Calculated properties

r2SCAN run on Ca3SiS (P3m1, trigonal) finished: crystallographic density Dx = 2.104 g/cc, average nearest-neighbor distance = 2.886 Å, unit cell dimension a = 4.631 Å, length of lattice vector c = 7.662 Å, average S-site bond length (7 nearest neighbors) = 3.198 Å
PBE run on VTaP2 (Imm2, orthorhombic) finished: crystallographic density Dx = 8.277 g/cc, average nearest-neighbor distance = 2.448 Å, unit cell dimension a = 3.236 Å, b = 3.295 Å, length of lattice vector c = 11.06 Å, average Ta-site bond length (6 nearest neighbors) = 2.519 Å
rev-vdW-DF2 run on GeBi3SbS7 (P3m1, trigonal) finished: crystallographic density Dx = 5.860 g/cc, average nearest-neighbor distance = 2.748 Å, unit cell dimension a = 3.975 Å, length of lattice vector c = 21.66 Å, average first-shell bond length around the S site = 2.823 Å
PBEsol run on In (indium) (R-3m, rhombohedral) finished: crystallographic density Dx = 7.300 g/cc; vs experimental value: In (A6, I4/mmm): density = 7.31 g/cm³ (298 K)
PBEsol run on HgZn5Se3Te3 (P3m1) finished: crystallographic density Dx = 6.087 g/cc, average nearest-neighbor distance = 2.522 Å, unit cell dimension a = 4.173 Å, length of lattice vector c = 20.75 Å, average Hg-site bond length (4 nearest neighbors) = 2.751 Å
PBEsol run on SnPbS2 (Fd-3m, cubic) finished: crystallographic density Dx = 6.576 g/cc, average nearest-neighbor distance = 2.892 Å, unit cell dimension a = 11.64 Å; vs experimental value: SnPbS2 (teallite, Pnma): density = 6.4 g/cm³
PBE run on Hg4RbAs3 (P4/mmm, tetragonal) finished: crystallographic density Dx = 8.365 g/cc, average nearest-neighbor distance = 2.911 Å, average Rb-site bond length (16 nearest neighbors) = 3.771 Å
PBE run on CoCdO2 (R3m, rhombohedral) (remark: not the ground state) finished: crystallographic density Dx = 5.927 g/cc, average nearest-neighbor distance = 2.018 Å, unit cell dimension a = 3.392 Å, length of lattice vector c = 17.15 Å, average Co-site bond length (4 nearest neighbors) = 2.008 Å
PBE run on AgInSTe (Cc), P1 order with 67% unlike pairs finished: crystallographic density Dx = 5.339 g/cc, average nearest-neighbor distance = 2.612 Å
PBE run on Zr3TaSi2Ge2 (Pm, monoclinic) finished: crystallographic density Dx = 7.696 g/cc, average nearest-neighbor distance = 2.631 Å, unit cell dimension a = 5.301 Å, b = 3.853 Å, length of lattice vector c = 6.932 Å, lattice angle β of the conventional cell = 90.79 °
r2SCAN run on Al3AsBi2 (P3m1, trigonal) finished: crystallographic density Dx = 5.504 g/cc, average nearest-neighbor distance = 2.603 Å, unit cell dimension a = 4.333 Å, length of lattice vector c = 10.65 Å, average Bi-site bond length (4 nearest neighbors) = 2.706 Å
r2SCAN run on Si5GeP8 (Cc, monoclinic) finished: crystallographic density Dx = 2.646 g/cc, average nearest-neighbor distance = 2.235 Å, unit cell dimension a = 9.703 Å, b = 16.84 Å, length of lattice vector c = 7.078 Å, lattice angle β of the conventional cell = 90.46 °
PBE run on VN (vanadium nitride) (P6_3/mmc, hexagonal) finished: crystallographic density Dx = 6.215 g/cc, average nearest-neighbor distance = 2.068 Å, unit cell dimension a = 2.750 Å, length of lattice vector c = 5.298 Å, average V-site bond length (6 nearest neighbors) = 2.068 Å; vs experimental value: VN (cubic, Fm-3m): density = 6.04 g/cm³
r²SCAN+D3(BJ) run on NbGe2Sb (P3m1, trigonal) finished: crystallographic density Dx = 6.144 g/cc, average nearest-neighbor distance = 2.659 Å, unit cell dimension a = 4.058 Å, length of lattice vector c = 20.47 Å, average first-shell bond length around the Nb site = 2.731 Å
PBEsol run on half-Heusler yttrium platinum bismuthide, -0.8% uniaxial strain along [001] finished: crystallographic density Dx = 11.18 g/cc, average nearest-neighbor distance = 2.876 Å, shortest Pt–neighbor distance in the first coordination shell = 2.876 Å, distance from platinum to the furthest atom in its first coordination sphere = 2.876 Å, mean transverse normal strain = 0.248 %
PBEsol run on SnGe2O6 (C222, orthorhombic) finished: crystallographic density Dx = 3.627 g/cc, average nearest-neighbor distance = 1.760 Å, unit cell dimension a = 5.494 Å, b = 9.797 Å, length of lattice vector c = 6.124 Å, average Sn-site bond length (4 nearest neighbors) = 1.932 Å
PBEsol run on LuZrPt4 (F-43m) finished: crystallographic density Dx = 16.65 g/cc, average nearest-neighbor distance = 2.794 Å, unit cell dimension a = 7.474 Å, average Lu-site bond length (16 nearest neighbors) = 3.133 Å
PBEsol run on CrCoP (Pnma) finished: crystallographic density Dx = 7.309 g/cc, average nearest-neighbor distance = 2.227 Å, unit cell dimension a = 5.629 Å, b = 3.481 Å, length of lattice vector c = 6.582 Å, average Cr-site bond length (13 nearest neighbors) = 2.599 Å; vs experimental value: a = 5.765, b = 3.552, c = 6.682 Å (cell quoted from ICSD 622489, on the paper's own axes)
PBEsol run on MgGeZnO3 (P3m1) finished: crystallographic density Dx = 4.448 g/cc, average nearest-neighbor distance = 1.999 Å, unit cell dimension a = 3.253 Å, length of lattice vector c = 8.570 Å, average Ge-site bond length (4 nearest neighbors) = 2.208 Å
r2SCAN run on WGeO4 (R-3m) finished: crystallographic density Dx = 3.204 g/cc, average nearest-neighbor distance = 1.769 Å, unit cell dimension a = 6.788 Å, length of lattice vector c = 24.97 Å, average W-site bond length (4 nearest neighbors) = 1.793 Å
PBE run on Mn3SnC (Pm-3m), +1% biaxial strain in the (001) plane finished: crystallographic density Dx = 8.186 g/cc, average nearest-neighbor distance = 2.114 Å, shortest Mn–neighbor distance in the first coordination shell = 1.937 Å, distance from manganese to the furthest atom in its first coordination sphere = 1.967 Å, perpendicular strain ε⊥ along the (001) normal = -0.552 %
rev-vdW-DF2 run on CuScH2F2 (R3m, rhombohedral) finished: crystallographic density Dx = 3.347 g/cc, average nearest-neighbor distance = 1.920 Å, unit cell dimension a = 3.262 Å, length of lattice vector c = 23.99 Å, average Cu-site bond length (3 nearest neighbors) = 1.887 Å
r2SCAN run on Sn3P4 (P6_3/m, hexagonal) finished: crystallographic density Dx = 3.860 g/cc, average nearest-neighbor distance = 2.514 Å, unit cell dimension a = 10.80 Å, length of lattice vector c = 4.085 Å, average P-site bond length (3 nearest neighbors) = 2.528 Å
PBE run on Cu2SiO3 (Cmc21) finished: crystallographic density Dx = 4.460 g/cc, average nearest-neighbor distance = 1.721 Å, unit cell dimension a = 10.90 Å, b = 5.348 Å, length of lattice vector c = 5.189 Å, average Cu-site bond length (4 nearest neighbors) = 2.294 Å